DFT results

| formula | space group | system | observed | theory | remark | result |
|---|---|---|---|---|---|---|
| Mn2FeCo9 | P4/mmm | - | - | r2SCAN+rVV10 | doubtful: it includes the strain energy of another functional's geometry | ΔHf 0.0 eV per atom |
| InGa2BN4 | Pm | - | - | PET-OMAD-S (machine-learned potential) | - | ΔHf -0.4 eV per atom |
| CrNbO4 | No. 31 | - | - | PET-OMat-S (machine-learned potential) | without LO-TO splitting | top zone-centre optical mode 762 cm⁻¹ |
| HfZr2TiO8 | No. 111 | external pressure of 5 GPa | - | r2SCAN0 | - | theoretical band gap Eg 6.2 eV |
| W4SeTe7 | No. 6 | - | - | rVV10 | - | me* 0.56 mₑ |
| rock-salt TiN | - | under biaxial strain of +1.5% in the (001) plane | unstrained TiN (face-centred cubic, Fm-3m): density 5.43 g/cm³ | GGA-PBE | - | volumetric mass density 5.241 g/cm^3; mean nearest-neighbour (NN) spacing 2.110 Å; shortest N–neighbor distance in the first coordination shell 2.110 Å; longest N–neighbour distance in the first coordination sphere 2.156 Å; relative change in the (001) interplanar spacing -0.665 % |
| InGaTe2 | No. 23 | under biaxial strain of +1.6% in the (001) plane | - | GGA-PBE | - | total energy per atom referenced to zero strain 2.099 meV/atom; average in-plane normal stress (+ tensile, − compressive) 0.679 GPa |
| Mg2LiIr3In2 | No. 115 | lattice fixed to that of Mg2LiNi3In2 | - | GGA-PBE | - | DOS at EF 0.252 states/eV per atom |
| TaNbV2O10 | Pm | - | - | GGA-PBE | - | reciprocal of the direction-averaged inverse hole effective mass 2.646 mₑ |
| KCu2TaSe4 | No. 40 | under biaxial strain of -1% in the (010) plane | - | PET-MAD-S 1.6 (machine-learned potential) | - | total energy per atom referenced to zero strain 0.765 meV/atom; average in-plane normal stress (+ tensile, − compressive) -0.495 GPa |
| BeSnCTe | I212121 | - | - | r2SCAN meta-GGA | - | ΔHf 0.4 eV per atom |
| wurtzite InSb | No. 186 | - | InSb (F-43m): shear modulus 23 GPa (isotropic average); InSb (zincblende, F-43m): Young's modulus 61.9 GPa (isotropic polycrystal average) | r2SCAN+D3(BJ) | - | shear modulus (VRH average) 22.41 GPa; Young's modulus (Voigt–Reuss–Hill average) 57.47 GPa; C11 76.22 GPa; C12 30.85 GPa; C13 22.20 GPa |
| BP | No. 42 | - | BP (F-43m): volume 11.77 Å³/atom (diffraction) | GFN1-xTB (tight binding) | - | atomic volume 16 A^3/atom |
| cubic RbPbI3 | Pm-3m | - | - | PBE+SOC | - | ν_VRH 0.318; longitudinal sound velocity vl (polycrystalline) 2.286 km s⁻¹; isotropic aggregate VS 1.180 km s⁻¹; elastic Debye temperature θD 105.3 K |
| galaxite (MnAl2O4) | - | - | formation enthalpy -2100 kJ/mol (298 K, thermochemical tables) | r2SCAN meta-GGA | doubtful: it includes the strain energy of another functional's geometry | ΔHf -3.0 eV per atom |
| CrNbS4 | No. 65 | - | - | GGA-PBE | - | magnetic moment per atom 0.4 μ_B/atom |
| Hg2Ga | No. 189 | - | - | PET-OMat-S (machine-learned potential) | - | C44 3.08 GPa |
| Mg2CdZnTe4 | No. 156 | - | - | BLYP+D3(BJ) | - | C13 29.47 GPa; C33 74.15 GPa; C44 10.19 GPa; ν_VRH 0.366; longitudinal sound velocity vl (polycrystalline) 3.543 km s⁻¹; isotropic aggregate VS 1.626 km s⁻¹ |
| Bi2RuFeO6 | No. 146 | - | - | GGA-PBEsol | not the ground state | DOS near EF (about ±0.2 eV) 0.641 states/eV per atom; spin polarisation near the Fermi level 27.76 %; maximum local spin moment 3.370 Bohr magnetons |
| LiLa4CuO8 | Cmmm | +1.6% uniaxial strain along [100] | - | DFT-LDA | - | total energy per atom referenced to zero strain 1.667 meV/atom; uniaxial stress (tension positive) 2.841 GPa |
| NbWS2Se2 | - | two-dimensional (2D) nanosheet, -1.6% in-plane biaxial strain | - | GGA-PBE | - | DOS near EF (about ±0.2 eV) 0.567 states/eV per atom; total energy per atom referenced to zero strain 8.069 meV/atom; average in-plane stress (tensile positive) -2.349 N/m |
| TaNb4N5 | No. 166 | external pressure of 12 GPa | - | GGA-PBEsol | - | DOS near EF (about ±0.2 eV) 0.436 states/eV per atom |
| In5PAs4 | I-4m2 | +3% uniaxial strain along [110], other dimensions held | - | HSE06 hybrid DFT | - | theoretical lowest direct bandgap 0.293 eV |
| Ba2SrHf3O9 | No. 164 | - | - | GGA-PBE | doubtful | reciprocal of the direction-averaged inverse hole effective mass 1.226 mₑ |